DFT results

Crystal; Space group; Case; Functional; Remark; Result; measured
alpha-cristobalite SiO2; P41212; -; r2SCAN; -; electron effective mass 0.53 m0; SiO2 (amorphous): electron mass 0.5 m_e (film, tunnelling effective mass, thermally grown thin oxide, Fowler-Nordheim tunnelling)
rock salt strontium selenide; Fm-3m, #225; -; GW (G0W0 from PBEsol); -; calculated band gap 3.4 eV; optical gap 3.73 eV (NaCl type, 300 K, absorption edge)
hcp magnesium metal; P6_3/mmc, #194; -3% biaxial strain parallel to (0001); r2SCAN; -; electron-phonon resistivity at 300 K 4 micro-ohm cm; unstrained Mg (P63/mmc): resistivity 4.45 μΩ cm (99% purity)
Al2PAs; P3m1, #156; -; PBE+D4; -; calculated band gap 1.8 eV; -
AuAg2Sb; P3m1; -; PBEsol; -; "density of states N(E) averaged over approximately EF ± 0.2 eV 0.326 states/eV per atom; Drude plasma energy ħω_p averaged over directions 8.198 eV; ωp (basal plane) 8.586 eV; Drude ħω_p (c-axis component) 7.360 eV; ⟨ρλ⟩ (orientational average) 9.420 10⁻¹⁶ Ω m²; in-plane ρ0 × λ (⊥ c) 8.508 10⁻¹⁶ Ω m²"; -
K4ClF3; Pm-3m, #221; -; LDA; -; electron effective mass 0.51 m0; -
magnesium indium aluminum oxide MgInAlO4; R3m, #160; -; r2SCAN; -; directional harmonic mean hole mass ⟨1/mh*⟩⁻¹ 2.527 m0; -
Mg2Si; Fm-3m; +1.6% uniaxial strain along [111], other dimensions held; PET-MAD-S 1.6 (machine-learned potential); -; "energy relative to the unstrained structure 2.074 meV/atom; uniaxial stress (+ tensile, − compressive) 1.902 GPa"; -
Si2GeSn; P-4m2, #115; -1% biaxial strain parallel to (001); GFN1-xTB (tight binding); -; atomic volume 25 Å^3/atom; -
zinc-blende GaSb; F-43m; -1.2% biaxial strain in the (001) plane; PBEsol; -; "theoretical density 5.651 g/cc; mean nearest-neighbour (NN) spacing 2.634 Å; d_min(Sb–first shell) 2.634 Å; longest Sb–neighbour distance in the first coordination sphere 2.634 Å; strain perpendicular to the (001) plane 1.013 %"; unstrained GaSb (F-43m): density 5.6137 g/cm³ (single crystal, 298 K)
rock salt NaCl; Fm-3m, #225; +1.5% equibiaxial strain in (001), other strain components zero; LDA; without LO-TO splitting; highest phonon wavenumber at q = 0 (without LO–TO splitting) 198 cm-1; NaCl (Fm-3m): highest zone-centre phonon 164 cm⁻¹ (film, far-infrared transmission)
Ta3TiC4; I4/mmm; -; PBEsol; -; "theoretical density 12.39 g/cc; mean nearest-neighbour (NN) spacing 2.194 Å; lattice parameter a 4.408 Å; unit cell dimension c 8.813 Å; mean distance between the titanium site and the 6 closest atoms 2.195 Å"; -
InAlP2; P3m1; -4.5% biaxial strain in the (0001) plane, other dimensions held; PBEsol; -; "directional harmonic mean hole mass ⟨1/mh*⟩⁻¹ 0.317 m0; energy relative to the unstrained structure 58.21 meV/atom; half-trace of the in-plane stress tensor (compression negative) -9.866 GPa"; -
gallium aluminum nitride GaAlN2; P3m1, #156; -2.4% biaxial strain parallel to (0001); HSE06@PBE; -; calculated band gap 4.3 eV; -
zinc blende aluminium phosphide; -; -3% biaxial strain parallel to (001); GFN1-xTB (tight binding); -; "energy relative to the unstrained structure 13.29 meV/atom; half-trace of the in-plane stress tensor (compression negative) -3.443 GPa"; -
rock salt calcium telluride; Fm-3m, #225; external pressure of 8 GPa; r²SCAN+D3(BJ); -; calculated minimum direct band gap 2.753 eV; -
fcc iridium; Fm-3m, #225; -1.5% biaxial strain parallel to (001); WC; -; "in-plane ρ0 × λ (⊥ c) 3.711 10⁻¹⁶ Ω m²; (ρλ)_c 3.421 10⁻¹⁶ Ω m²"; -
BaLi intermetallic; Pm-3m, #221; -; r2SCAN; -; "density of states N(E) averaged over approximately EF ± 0.2 eV 1.273 states/eV per atom; mean Fermi speed 4.179 10⁵ m/s; Drude plasma energy ħω_p averaged over directions 3.957 eV; ⟨ρλ⟩ (orientational average) 13.83 10⁻¹⁶ Ω m²"; -
AlBAs2; P-4m2; -; MS2; -; electron effective mass 0.41 m0; -
BN; F-43m; -; PET-OMat-S (machine-learned potential); -; "lattice thermal conductivity (κxx + κyy + κzz)/3 at 300 K 760.5 W/(m K); direction-averaged lattice contribution to the thermal conductivity at 300 K with every element isotopically pure 1572 W/(m K)"; thermal conductivity 760 W/(m K) (300 K)
CaGaSiH; P3m1, #156; -; HSE06; -; calculated band gap 0.6 eV; -
niobium molybdenum nitride NbMoN2; Pmm2, #25; -; PBEsol; -; "Poisson's ratio νH in the Hill approximation 0.256; vL (polycrystal) 8.515 km s⁻¹; polycrystalline transverse sound velocity 4.874 km s⁻¹; Debye temperature from elastic constants 742.0 K"; -
zinc blende indium(III) antimonide; -; -; PBEsol; -; "shear modulus (VRH average) 20.28 GPa; E_VRH 52.51 GPa; elastic stiffness constant C11 60.53 GPa; elastic stiffness constant C12 33.57 GPa; elastic stiffness constant C44 26.67 GPa; frequency of the highest optical mode at Γ in the computed cell 172.2 cm-1"; shear modulus 23 GPa (isotropic average), Young's modulus 61.9 GPa (zincblende, isotropic polycrystal average), C11 69.18 GPa (zincblende, extrapolated to 0 K from 4.2 K, at 10 MHz, ultrasound), C12 36.7 GPa (zincblende, 298 K), C44 30.2 GPa (single crystal, 300 K)
PtCu3; Pm-3m; -; PET-OMAD-S (machine-learned potential); without LO-TO splitting; highest phonon wavenumber at q = 0 (without LO–TO splitting) 234 cm-1; -
calcium zinc nitride Ca2ZnN2; I4/mmm, #139; +0.8% biaxial strain parallel to (001); PBEsol; -; atomic volume 16 Å^3/atom; unstrained Ca2ZnN2 (I4/mmm): volume 16.26 Å³/atom (diffraction)
body-centered cubic potassium metal; -; external pressure of 3 GPa; PBE+D3(BJ); -; "density of states N(E) averaged over approximately EF ± 0.2 eV 0.681 states/eV per atom; mean Fermi speed 7.878 10⁵ m/s; Drude plasma energy ħω_p averaged over directions 4.763 eV; ⟨ρλ⟩ (orientational average) 16.87 10⁻¹⁶ Ω m²"; K (Im-3m) at ambient pressure: plasma energy 3.9 eV
alpha-Ti; P63/mmc; at 1.5 GPa; r2SCAN; -; "density of states N(E) averaged over approximately EF ± 0.2 eV 0.891 states/eV per atom; mean Fermi speed 3.043 10⁵ m/s; Drude plasma energy ħω_p averaged over directions 3.943 eV; ωp (basal plane) 3.876 eV; Drude ħω_p (c-axis component) 4.075 eV; ⟨ρλ⟩ (orientational average) 11.98 10⁻¹⁶ Ω m²"; Ti (P63/mmc) at ambient pressure: plasma energy 2.52 eV (Drude fit by eye to infrared optical constants)
Ta2CoNi intermetallic; Pmmm, #47; -; PBEsol; -; "lowest Γ-point phonon frequency excluding acoustic modes (imaginary reported as negative) 68.29 cm-1; electron-phonon coupling parameter 0.652; electronic MFP λe (T = 300 K) 3.442 nm"; -
GaB2N2P; P3m1, #156; -; r2SCAN; -; atomic volume 10 Å^3/atom; -
hafnium tantalum nitride HfTaN2; P-6m2, #187; -; LDA; -; atomic volume 11 Å^3/atom; -
HfNbCN; P3m1; -; PBEsol; -; bulk elastic modulus 290 GPa; -
AlB2-type yttrium diboride; P6/mmm, #191; external pressure of 4 GPa; PBEsol; -; "density of states N(E) averaged over approximately EF ± 0.2 eV 0.332 states/eV per atom; mean Fermi speed 5.969 10⁵ m/s; shear modulus (VRH average) 170.0 GPa; E_VRH 392.0 GPa; elastic stiffness constant C11 408.2 GPa; elastic stiffness constant C12 52.74 GPa"; -